With HSE06, we obtain for triclinic CsAuSiH$_6$ (P1, No. 1) a theoretical band gap of 4.8 eV.
Calculations on orthorhombic Ag$_3$PS$_4$ (Pmn2$_1$, No. 31) with GW (G0W0@r2SCAN) yield a theoretical band gap of 2.3 eV. Experimentally, it has a band gap of 2.43 eV (powder, diffuse reflectance).
With r2SCAN+rVV10, we obtain for Cs2Pt3US6 (Fmmm) a theoretical band gap of 0.4 eV.
With r2SCAN, we obtain for tetragonal Pt$_2$AuAl$_2$ (P4/mbm, No. 127) a theoretical band gap of 0.0 eV.
With HSE06, we obtain for monoclinic ZnSe$_2$O$_5$ (C2/c, No. 15) a theoretical band gap of 4.5 eV.
With HSE06, we obtain for rhombohedral Tl$_3$Mn$_3$VS$_8$ (R$\bar{3}$m, No. 166) a theoretical band gap of 0.0 eV.
Calculations on PtAg3 (P-6m2) with r2SCAN yield a theoretical band gap of 0.0 eV.
With HSE06, we obtain for orthorhombic Rb$_4$BrClF$_2$ (Imma, No. 74) a theoretical band gap of 5.8 eV.
Calculations on KLiIBr (P3m1) with r2SCAN+rVV10 yield a theoretical band gap of 4.9 eV.
Calculations on Li4Pu3AsS8 (R-3m) with HSE06 yield a theoretical band gap of 2.0 eV.
With HSE06, we obtain for orthorhombic Dy$_3$ReO$_7$ (C222$_1$, No. 20) (remark: 4f levels left out) a theoretical band gap of 1.8 eV.
Calculations on tetragonal Ti$_2$NbSi$_2$ (P4/mbm, No. 127) with r2SCAN yield a theoretical band gap of 0.0 eV.
With HSE06, we obtain for rhombohedral Cr$_4$GeSe$_8$ (R$\bar{3}$m, No. 166) a theoretical band gap of 0.0 eV.
With HSE06, we obtain for rhombohedral Fe$_3$W(PO$_4$)$_6$ (R3, No. 146) a theoretical band gap of 0.0 eV.
Calculations on NdIr3 (R-3m) with HSE06 (remark: 4f levels left out) yield a theoretical band gap of 0.0 eV.
With r2SCAN, we obtain for tetragonal VW$_3$Cr$_4$ (P4/mmm, No. 123) a theoretical band gap of 0.0 eV.
With HSE06, we obtain for monoclinic LaTa(PO$_4$)$_2$(SO$_4$) (Cc, No. 9) a theoretical band gap of 4.8 eV.
With HSE06, we obtain for NaCuZrSeS2 (Cmcm) a theoretical band gap of 1.1 eV.
Calculations on orthorhombic Rh$_2$Se$_3$ (Pbcn, No. 60) with HSE06 yield a theoretical band gap of 0.2 eV.
Calculations on tetragonal BaAg$_2$S$_2$ (I4/mmm, No. 139) with HSE06 yield a theoretical band gap of 1.9 eV.
Calculations on monoclinic C$_6$H$_8$O$_6$ (P2$_1$, No. 4) with r2SCAN+rVV10 yield a theoretical band gap of 4.8 eV.
Calculations on tetragonal Sr$_2$Rh$_4$GaSn$_3$ (P$\bar{4}$m2, No. 115) with r2SCAN yield a theoretical band gap of 0.0 eV.
Calculations on Hf2Pt2AlBi (I-42d) with HSE06 yield a theoretical band gap of 1.1 eV.
With HSE06, we obtain for Rb3K3MgBr8 (R-3m) a theoretical band gap of 5.3 eV.